Computed values

cubic PbTiO3 (Pm-3m) (on the lattice of BaTiO3) was studied in PBE, where its Hill-averaged Poisson ratio equals 0.266, its longitudinal wave velocity of the polycrystalline aggregate equals 5.740 km s⁻¹, its transverse sound velocity vt of the polycrystalline aggregate equals 3.243 km s⁻¹ and its Debye temperature from elastic constants equals 456.1 K. Measurements on unstrained PbTiO3 (tetragonal perovskite, P4mm) find a Poisson's ratio of 0.2. Measurements on unstrained PbTiO3 (P4mm) find a Debye temperature of 337 K (polycrystal, calorimetric, specific heat).
TiTaRu₂ (Fm-3m) was studied in PBE, where its Hill-averaged Poisson ratio equals 0.358, its longitudinal wave velocity of the polycrystalline aggregate equals 5.327 km s⁻¹, its transverse sound velocity vt of the polycrystalline aggregate equals 2.503 km s⁻¹ and its Debye temperature from elastic constants equals 337.8 K.
Within PBE+D3, NaCl-type silver chloride is found to have a Hill-averaged Poisson ratio of 0.414, a longitudinal wave velocity of the polycrystalline aggregate of 3.327 km s⁻¹, a transverse sound velocity vt of the polycrystalline aggregate of 1.271 km s⁻¹ and a Debye temperature from elastic constants of 155.4 K. In the lab, it shows a Poisson's ratio of 0.4 (face centered cubic), a longitudinal speed of sound of 3.132 km/s (rock salt, 293 K, Hill average of single-crystal constants, ultrasonic pulse), a transverse speed of sound of 1.206 km/s (rock salt, 300 K, Hill average of single-crystal constants, ultrasonic pulse) and a Debye temperature of 180 K.
Within PBE, ScAuGe (F-43m) is found to have a Hill-averaged Poisson ratio of 0.321, a longitudinal wave velocity of the polycrystalline aggregate of 4.197 km s⁻¹, a transverse sound velocity vt of the polycrystalline aggregate of 2.154 km s⁻¹ and a Debye temperature from elastic constants of 261.6 K.
cubic calcium titanate (Pm-3m) was studied in PBEsol, where its Hill-averaged Poisson ratio equals 0.255, its longitudinal wave velocity of the polycrystalline aggregate equals 9.210 km s⁻¹, its transverse sound velocity vt of the polycrystalline aggregate equals 5.281 km s⁻¹ and its Debye temperature from elastic constants equals 776.9 K. As measured, CaTiO3 (orthorhombic, Pnma) has a longitudinal speed of sound of 8.84 km/s (polycrystal) and a transverse speed of sound of 5.07 km/s (polycrystal). As measured, CaTiO3 (perovskite, Pnma) has a Poisson's ratio of 0.25 and a Debye temperature of 750 K (from elastic constants, from room-temperature mean sound velocity).
Within PBEsol, zinc blende gallium nitride (F-43m) is found to have a Hill-averaged Poisson ratio of 0.261, an empirically predicted hardness HV of 16.14 GPa, a longitudinal wave velocity of the polycrystalline aggregate of 7.354 km s⁻¹, a transverse sound velocity vt of the polycrystalline aggregate of 4.181 km s⁻¹ and a Debye temperature from elastic constants of 615.4 K. In the lab, GaN (F-43m) shows a Knoop hardness of 1830 kgf/mm², or 17.95 GPa (zincblende). In the lab, GaN (P63mc) shows a longitudinal speed of sound of 7.799 km/s (single crystal, average of measured single-crystal elastic constants), a transverse speed of sound of 4.44 km/s (from the single-crystal elastic constants) and a Debye temperature of 600 K (298 K). In the lab, GaN (wurtzite, P63mc) shows a Poisson's ratio of 0.23.
Within PBE+U, copper(I) sulfide (Cu₂S) (Pn-3m) is found to have a Hill-averaged Poisson ratio of 0.470, a longitudinal wave velocity of the polycrystalline aggregate of 3.708 km s⁻¹, a transverse sound velocity vt of the polycrystalline aggregate of 0.878 km s⁻¹ and a Debye temperature from elastic constants of 109.2 K. In the lab, Cu2S (phase not stated) shows a Debye temperature of 145 K.
Within LDA, CsCl-type cesium iodide is found to have a Hill-averaged Poisson ratio of 0.252, a longitudinal wave velocity of the polycrystalline aggregate of 2.454 km s⁻¹, a transverse sound velocity vt of the polycrystalline aggregate of 1.413 km s⁻¹ and a Debye temperature from elastic constants of 133.4 K. As measured, it has a Poisson's ratio of 0.256 (CsCl type, 300 K, Hill average of measured single-crystal constants, ultrasonic pulse), a longitudinal speed of sound of 2.212 km/s (CsCl structure, polycrystal, derived from elastic constants and density, VRH average), a transverse speed of sound of 1.276 km/s (CsCl type, 286 K, Hill average of single-crystal elastic constants, ultrasonic pulse) and a Debye temperature of 128 K (CsCl structure, calorimetric, near 0 K, low-temperature specific heat).